Simulation summary

With HSE06, we obtain for Mg2Zn6SeSTe6 in Cm an atomic volume of 28 Å³ per atom.

When unstrained Ir (Fm-3m) is measured, the volume is 14.15 Å³/atom (diffraction). With r²SCAN, we obtain for fcc iridium (+1.5% biaxial strain parallel to (110)) an atomic volume of 15 Å³ per atom.

Calculations on SnHg2STeSe in Cmcm with PBEsol yield an atomic volume of 25 Å³ per atom.

With MACE-MPA-0 (machine-learned potential), we obtain for Ti7Cu4Co in Cmm2 an atomic volume of 15 Å³ per atom.

Calculations on AlGa5N2Sb4 in P3m1 with r²SCAN yield an atomic volume of 23 Å³ per atom.

Calculations on Ga2MnSbO8 in Cmmm (external pressure of 5 GPa) with HSE06 yield an atomic volume of 10 Å³ per atom.

Calculations on Sn2Ta2S7Se in P3m1 (external pressure of 1 GPa) with r2SCAN+D3(BJ)-ATM+SOC yield an atomic volume of 21 Å³ per atom.

With r²SCAN, we obtain for IrHfSi in Pnma an atomic volume of 16 Å³ per atom.